Computed values

* Zn25Cd2 [Cm], far pair: DFT-LDA (remark: doubtful: the cells may differ in a second way, such as a distortion that only some of them made, so their differences needn't come from the stated change) density of states within about 0.4 eV of the Fermi energy 0.218 states/eV per atom
* PbHfO3 [R3m]: HSE calculated maximum gap around the Fermi energy 4.164 eV, calculated energy gap between occupied and unoccupied states 4.164 eV; vs expt.: PbHfO3 (perovskite, Pbam): band gap = 3.4 eV (optical measurement)
* Nb2TiMoC4 [I-4m2], Hf on the Mo site (HfMo), substituted fraction x = 1/4: r²SCAN density of states within about 0.4 eV of the Fermi energy 0.367 states/eV per atom
* Y2RhPd [P4/mmm], neutral vacancy on the Y sublattice (VY), 32 atoms per supercell: HSE density of states within about 0.4 eV of the Fermi energy 0.455 states/eV per atom
* VW3Cr2B4 [C2], neutral vacancy on the B sublattice (v_B) (site 1 of 3), relative to the pure elements, supercell of 30 atoms: r2SCAN+SOC (remark: doubtful: it includes the strain energy of another functional's geometry) defect formation enthalpy ΔHf 1.62 eV
* AgCu4Al2, (100) thin film, about 8 Å thick, orientation given in the ordered crystal's axes, with iridium in place of the outermost silver: HSE workfunction 4.32 eV
* Lu4ZrTi3O14 [R-3m]: OFR2 electron effective mass 0.88 m_e
* LiLa2FeO6 [R-3], vanadium on the Fe site, substituted fraction x = 1/4: r²SCAN (remark: not the ground state) calculated maximum gap around the Fermi energy 1.314 eV, calculated energy gap between occupied and unoccupied states 1.314 eV
* Cd3HgSe4 [Pm], neutral vacancy on the Hg sublattice (VHg), 32 atoms per supercell: GGA-PBEsol (remark: doubtful: the moment doesn't fit the electron count, so bands are partly filled on this k-mesh) calculated maximum gap around the Fermi energy 0.376 eV, calculated energy gap between occupied and unoccupied states 0.000 eV
* W2C [P-31m]: DFT-LDA density of states within about 0.4 eV of the Fermi energy 0.558 states/eV per atom
* Al7As2Sb5 [P1], neutral Sb on the Al site (SbAl) (site 7 of 7), 42 atoms per supercell: BLYP (remark: doubtful) net magnetic moment of the simulation cell (spin only) 0.166 μ_B, maximum spin magnetic moment on a single atom 0.023 μ_B
* Ba3NbCr2O9 [P-3m1], neutral vacancy on the Ba sublattice (VBa) (site 2 of 2), 30 atoms per supercell: rMS-RPBEl density of states within about 0.4 eV of the Fermi energy 0.336 states/eV per atom, DOS spin polarization near EF -18.20 %, net magnetic moment of the simulation cell (spin only) 0.688 μ_B, maximum spin magnetic moment on a single atom 2.692 μ_B
* NaYP2S6 [P-1], neutral S vacancy (site 1 of 6), 40-atom cell, from the pure elements: HSE (remark: doubtful: it includes the strain energy of another functional's geometry) defect formation enthalpy ΔHf 1.46 eV
* Zn4S2SeTe [P-4m2], neutral Se-on-Te antisite, 32-atom cell, from the pure elements: PET-MAD-S 1.6 (machine-learned potential) defect formation enthalpy ΔHf -0.72 eV
* Zr2Se3Te, neutral vacancy on the Te sublattice (VTe) in a sheet, 36 atoms per supercell: r²SCAN (remark: doubtful) workfunction 4.85 eV
* Nb2AsP [Cm]: r²SCAN a-axis lattice constant 12.11 Å, unit-cell edge length b 3.401 Å, cell length c 10.17 Å, β (conventional cell) 106.3 deg
* Ba8Ca(1 0 0) surface [I4/mmm], 12.8 Å thick layer: r2SCAN+SOC workfunction 2.33 eV
* LaYGeSe [R3m], neutral Ge on the Se site (GeSe), relative to the pure elements, supercell of 28 atoms: optB88-vdW defect formation enthalpy ΔHf 2.93 eV
* Y2IrNiAl [Imm2], neutral vacancy on the Ir sublattice (VIr), 30 atoms per supercell: r²SCAN average nearest-neighbor outward relaxation at the defect site 0.027 Å, largest host-atom relaxation distance 0.080 Å
* Sc3Al3SiN5 [Cm], far configuration: PET-OMAD-S+D3(BJ) (machine-learned potential) (remark: doubtful: the cells may differ in a second way, such as a distortion that only some of them made, so their differences needn't come from the stated change) defect–defect interaction energy (negative if attractive) -1.506 eV
* AuInSb(11-20) surface [P3m1], 10.1 Å thick layer: HSE calculated energy band gap 0.00 eV
* Ru2B3 [P63/mmc], Al substituting for B (6-fold site), 1 in 24: r2SCAN+D3(BJ) density of states within about 0.4 eV of the Fermi energy 0.216 states/eV per atom
* LaPdGa [P-6m2], neutral H interstitial, 36-atom cell: HSE12s density of states within about 0.4 eV of the Fermi energy 0.621 states/eV per atom
* ZnCdSn2O6 [R3]: SevenNet-0 (machine-learned potential) volume per atom 12.4 Å^3/atom
* Hf3GeN2 [P63/mmc], neutral Hf self-interstitial (Hf_i), 48 atoms per supercell: mBEEF density of states within about 0.4 eV of the Fermi energy 0.316 states/eV per atom
* MgZrSb(0 0 1) surface [P4/nmm], 14.7 Å thick layer: HSE12+SOC density of states within about 0.2 eV of the Fermi energy 0.240 states/eV per atom
* C [Fd-3m], Se substituting for C, 1 in 54: DSH (remark: doubtful: the moment doesn't fit the electron count, so bands are partly filled on this k-mesh) calculated maximum gap around the Fermi energy 4.107 eV, calculated energy gap between occupied and unoccupied states 0.000 eV, net magnetic moment of the simulation cell (spin only) 0.750 μ_B, maximum spin magnetic moment on a single atom 0.148 μ_B; vs expt.: undoped C (diamond, Fd-3m): band gap = 5.48 eV (0 K)
* AuAg4In [P3m1], (11-20) surface, 4.4 Å film: r²SCAN (remark: doubtful) workfunction 4.55 eV
* MgBe2N2 [P-3m1], (10-11) surface, 13.6 Å film: HISS calculated Eg^dir 4.121 eV
* Hf2MnPd9 [P4/mmm], neutral vacancy on the Pd sublattice (VPd) (site 3 of 4), 24 atoms per supercell: r²SCAN average nearest-neighbor outward relaxation at the defect site -0.034 Å, largest host-atom relaxation distance 0.059 Å
* Y3PdAl3Si2, (10-10) film, about 12 Å thick (on the ordered crystal's own axes), with Gd for the outermost Y: HSE workfunction 2.76 eV
* Ca6Pd5Ag [Cmmm]: r2SCAN+SOC density of states within about 0.4 eV of the Fermi energy 0.318 states/eV per atom